DFT results

carobbiite (potassium fluoride), structure relaxed at the r²SCAN level by B3LYP => theoretical least direct gap 8.48 eV [observed: band gap 10.9 eV]
scheelite-type calcium molybdenum oxide, structure relaxed at the r²SCAN level by G0W0 from HSE06 => theoretical least direct gap 6.07 eV [observed: band gap 4.5 eV (tetragonal scheelite, single crystal, optical absorption)]